Simulation summary

We ran r2SCAN+U+rVV10 on monoclinic Fe2OBr4 (space group #12) and found that its volume is 28 Å³/atom.
When hollandite-type V4RbO8 is calculated with DFT-r2SCAN, the volume is 11 Å³/atom.
When orthorhombic ordered TiBr0.5Cl1.5 (space group #46) is calculated with r2SCAN+U+rVV10, the volume is 24 Å³/atom.
When Li2Au2I5Br3 (space group P1) (no spin) is calculated with r2SCAN+rVV10, the volume is 31 Å³/atom.
When monoclinic In2AgTe3I (space group #8) is calculated with r2SCAN+rVV10, the volume is 36 Å³/atom.
When NaTmF4 (space group P21/m) is calculated with DFT-r2SCAN, the volume is 12 Å³/atom.
When monoclinic Cd5B3O9Cl (space group #8) is calculated with DFT-r2SCAN, the volume is 13 Å³/atom. In experiments on Cd5B3O9Cl (Cm), the volume is 12.50 Å³/atom (296 K, diffraction).
We ran r2SCANh on 2H-WSeS (space group P63mc) and found that its volume is 20 Å³/atom.
We ran DFT-PBE on KVH3 (space group Pm-3m) and found that its volume is 12 Å³/atom.
When orthorhombic Rh6CrV (space group #59) is calculated with DFT-r2SCAN, the volume is 13 Å³/atom.
When Ca8Mg7Ni2 (space group I4/mmm) is calculated with DFT-r2SCAN, the volume is 29 Å³/atom.
We ran DFT-r2SCAN on Ru2SbP (space group Pmn21) and found that its volume is 16 Å³/atom.